Calculated properties

La₄Pd₃O₈ (I4/mmm) | PBEsol+DMFT | theoretical bandgap energy: 0.0 eV
stannite Cu₂CdGeSe₄ (I4̄2m) | PBE0+SOC | theoretical bandgap energy: 1.5 eV [experiment: band gap = 1.2 eV (tetragonal stannite, single crystal, 300 K, optical absorption)]
SrAlF₆ (Fm3̄m), under biaxial strain of +2.4% in the (001) plane | PBEsol+D3(BJ) | theoretical bandgap energy: 0.0 eV
LaYO₃ (P3̄m1), under 7.5 GPa | evGW@r2SCAN | theoretical bandgap energy: 6.1 eV
AuSeH (P1̄) | HSE06 | theoretical bandgap energy: 0.0 eV
ZrCu₂Zn (Fm3̄m) | HSE12 | theoretical bandgap energy: 0.0 eV
Pb2CdSnSe4 (R3m) | vdW-DF-cx | theoretical bandgap energy: 0.3 eV
BaPt3Cu2 (P6/mmm) | rev-vdW-DF2 | theoretical bandgap energy: 0.0 eV
ordered Zn₀.₅Cd₁.₅As₂O₇ (C2) | HSE06 | theoretical bandgap energy: 3.8 eV
RbPSe₃ (Immm) | HSEsol | theoretical bandgap energy: 1.5 eV
CsNaPdH₂ (I4mm) | HISS | theoretical bandgap energy: 1.0 eV
ordered HfS₀.₅SeTe₀.₅ (P3m1) | rev-vdW-DF2 | theoretical bandgap energy: 0.0 eV
Sr₂ZnIn₃ (Cm) | HSE06 | theoretical bandgap energy: 0.0 eV
WRu₃Al₂ (P4/mmm) | LDA | theoretical bandgap energy: 0.0 eV
Ca₃ZnN₂O (P4/mmm) | revTPSS | theoretical bandgap energy: 0.5 eV
SnS₂ (Fd3̄m) | DD-r2SCANH | theoretical bandgap energy: 2.4 eV [experiment: SnS2 (P-3m1): band gap = 2.28 eV (single crystal, XPS and inverse photoemission)]